DFT results

| Crystal | Space group | Case | Method | Remark | Net moment [μB per atom] | observed |
|---|---|---|---|---|---|---|
| Heusler Co₂MnSi | - | - | OFR2 | - | 1.2 | saturation moment per atom 1.27 μB |
| rock-salt SmTe | Fm-3m | 4f electrons in the valence | PBE | - | 3.0 | - |
| C15 LaRu₂ | - | - | r2SCAN+D4 | - | 0.1 | - |
| Mn₃B₄ | Immm, No. 71 | - | optB86b-vdW | - | 0.3 | - |
| MoPt2-type VPt2 | Immm | - | HSE06 | in its own antiferromagnetic order | 0.0 | - |
| full-Heusler Co₂MnSn | - | - | PBE0 | in its own antiferromagnetic order | 0.0 | saturation moment per atom 1.27 μB |
| GdC₂ (gadolinium dicarbide) | I4/mmm, No. 139 | - | LAK | in its own antiferromagnetic order | 0.0 | - |
| L12 TaRh₃ | - | - | revTPSS | - | 0.0 | - |
| TiOCl (titanium(III) oxychloride) | Pmmn, No. 59 | - | r2SCAN+D4 | in its own antiferromagnetic order | 0.0 | - |
| hexagonal copper(II) sulfide | - | - | LDA | - | 0.0 | - |
| BiMnO3 | C2/c | - | PBE | - | 0.8 | saturation moment per atom 0.784 μB (monoclinic distorted perovskite, magnetization) |
| CeRhAs | Pnma, No. 62 | - | revPBE+D3 | - | 0.0 | - |
| D03 triiron silicide | - | - | PBE0 | - | 0.0 | net moment 1.2 μB/atom (roughly) |
| chalcopyrite AgFeSe₂ | I4̄2d, No. 122 | - | rev-vdW-DF2 | in its own antiferromagnetic order | 0.0 | - |
| KEuSiS₄ | P2₁, No. 4 | - | RPBE | - | 0.9 | - |
| Ta | Im-3m | - | r2SCAN0 | - | 0.1 | - |
| manganese metasilicate clinopyroxene | - | - | r2SCAN | in its own antiferromagnetic order | 0.0 | - |
| rock-salt chromium nitride | - | - | B3LYP | in its own antiferromagnetic order | 0.0 | - |
| LiEuPSe₄ | Ama2, No. 40 | - | rev-vdW-DF2 | in its own antiferromagnetic order | 0.0 | - |
| Ba₂YCu₃O₇ (yttrium barium copper oxide) | Pmmm, No. 47 | - | r2SCAN0 | - | 0.0 | - |
| gamma′-tetrairon nitride | Pm3̄m, No. 221 | - | RPBE | - | 2.0 | saturation moment per atom 1.77 μB (γ′, antiperovskite, 0 K) |
| Mn7SiO12 | I41/acd | - | BLYP | - | 0.7 | - |
| rhombohedral bismuth ferrite | R3c, No. 161 | - | PBE+U | in its own antiferromagnetic order | 0.0 | BiFeO3 (perovskite): saturation moment per atom 0.01 μB (in a saturating field, 5 K, weak ferromagnetism of canted antiferromagnet, epitaxial film, SQUID magnetometry) |
| hcp terbium | P6₃/mmc, No. 194 | - | AM05 | 4f moments left out | 0.0 | saturation moment per atom 9.34 μB (extrapolated to 0 K) |